Calculated properties

GaAl3N2P2 in P3m1, no. 156 by PET-OMAD-S (machine-learned potential) -> bulk modulus K 111 GPa
NbOCl2Br in C2, Te substituting for Br, 1 in 6 by r²SCAN+D3(BJ) -> lattice parameter along the a axis 12.77 Å, cell parameter along the b axis 3.887 Å, unit cell dimension c 11.11 Å, average distance from the impurity site to its closest neighbour 2.670 Å, relative change in volume per atom 1.546 %
Ba8Pd4Te3S in C2/m, no. 12 by DFT-HSE06 -> mass density 5.210 g/cm^3, ⟨d_NN⟩ 3.341 Å, lattice parameter along the a axis 13.52 Å, cell parameter along the b axis 13.52 Å, unit cell dimension c 9.552 Å, β angle of the conventional unit cell 134.9 °
HgZn2SSe2 in I-4m2, no. 119 by Stillinger-Weber (force field) -> volume 23.5 A^3/atom
Pt3Bi4Te2 in P31m, (10-10) surface, 6.1 Å film by HISS -> calculated band gap 0.00 eV
CsCeCdSe3 in Cmcm, no. 63 by DFT-PBEsol -> lattice parameter along the a axis 4.358 Å, cell parameter along the b axis 15.79 Å, unit cell dimension c 11.26 Å; vs experimental value: a = 4.388, b = 15.758, c = 11.424 Å (153 K, diffraction, on the paper's own axes)
Y2Rh2Zn in Immm, no. 71, Al_Zn defect, 25% Al doping by HISS -> density of states within about 0.4 eV of the Fermi energy 0.353 states/eV per atom
Cu2InFeSe4(100) slab in I-42m, no. 121, thickness t = 11.3 Å by DFT-PBEsol -> magnetic moment 0.36 μ_B/atom
Ba3Ca3As2P4 in P-62m, no. 189 by PET-OMat-S+D3(BJ) (machine-learned potential) -> single-crystal elastic constant C44 29.85 GPa, VRH Poisson's ratio 0.279
Ti3RhZn2(110) slab in P4mm, no. 99, thickness t = 6.6 Å by SevenNet-0 (machine-learned potential) -> surface formation energy 1.38 J/m2
CoPt4Ni2Cu in P4mm by vdW-DF-C09 -> density of states within about 0.4 eV of the Fermi energy 1.234 states/eV per atom, spin polarisation near the Fermi level -34.93 %, maximum local spin moment 1.863 μ_B
AuCu2GaTe4 in I-42m, no. 121 by DFT-PBEsol -> density of states within about 0.4 eV of the Fermi energy 0.514 states/eV per atom
TiCu6Al6 in C2/m, no. 12, Zn_Al defect (site 2 of 3), 1 out of 12 by DFT-PBEsol -> substitution energy 0.38 eV
TiMoC, (11-20) film, with a thickness of about 8 Å by DFT-HSE06 -> calculated band gap 0.00 eV
Ba4Sr4Ca5 in I4/m, no. 87 by PET-OMat-S (machine-learned potential) -> volume 52.6 A^3/atom
In5GaTeSe5 in Cm, no. 8, sheet, 1-layer-thick film by DFT (LDA) (remark: doubtful: it includes the strain energy of another functional's geometry) -> formation energy from the elements -0.42 eV per atom
Cs3PtO4(100) slab in I4/mmm, no. 139, thickness t = 16.8 Å by DFT-PBEsol -> density of states within about 0.2 eV of the Fermi energy 1.431 states/eV per atom
SiC2N4 in Pn-3m by MS0 -> volume 20.8 A^3/atom
PdPt2NiS8 in C2/m, no. 12 by rev-vdW-DF2 -> formation energy from the elements -0.39 eV per atom
rock-salt InP, Ca_In defect, 1 out of 16 by DFT (LDA) (remark: doubtful: it includes the strain energy of another functional's geometry) -> substitution energy -1.86 eV
Ca4Pd4AsP3 in Fmm2, no. 42 by DFT-r2SCAN -> mass density 5.151 g/cm^3, ⟨d_NN⟩ 2.612 Å, lattice parameter along the a axis 8.220 Å, cell parameter along the b axis 8.290 Å, unit cell dimension c 14.27 Å, mean bond length at the As site for 3-fold coordination 2.459 Å
Y3ScIr4(110) slab in P4/mmm, no. 123, thickness t = 4.6 Å by DFT-r2SCAN (remark: doubtful) -> WF 3.53 eV
RhGa4 in P-421c, (110) surface, 10.5 Å film by DFT-r2SCAN (remark: doubtful: the cells may differ in a second way, such as a distortion that only some of them made, so their differences needn't come from the stated change) -> surface formation energy 0.72 J/m2
Ca4Cu2SO5 in C2/m, no. 12 by DFT-r2SCAN (remark: doubtful: the cell and its end members may not have kept one structure) -> excess enthalpy over a mechanical mixture of Immm Ca2CuO3 and Immm Ca2CuS3 69.66 meV atom⁻¹
VPd6Cu5 in Cmmm, no. 65 by DFT-PBEsol -> volume 13.1 A^3/atom
Ag8In2Sn in C2/m by DFT-r2SCAN -> density of states within about 0.4 eV of the Fermi energy 0.269 states/eV per atom
Sc3Rh2In3 in P-62m, no. 189 by DFT-PBEsol -> volume 19.2 A^3/atom
Ag2V3S6Te in P-62m, Cu substituting for Ag, 1 in 6 by DFT-r2SCAN -> density of states within about 0.4 eV of the Fermi energy 0.441 states/eV per atom
CoNi2Al3 in P4/mmm by optPBE-vdW -> density of states within about 0.4 eV of the Fermi energy 0.481 states/eV per atom, spin polarisation near the Fermi level 6.47 %, maximum local spin moment 0.326 μ_B
Ga2Al2NP3 in Cm, no. 8 by PET-OMAD-S+D3(BJ) (machine-learned potential) -> formation energy from the elements -0.51 eV per atom
Ag2Cu5 in R-3m, (10-11) surface, 11.5 Å film by vdW-DF-cx -> calculated band gap 0.00 eV
NpB2 in P6/mmm, neutral H interstitial, 24-atom cell by DFT-PBEsol -> density of states within about 0.4 eV of the Fermi energy 1.027 states/eV per atom, spin polarisation near the Fermi level 10.66 %, net spin magnetisation per cell 1.899 μ_B, maximum local spin moment 1.853 μ_B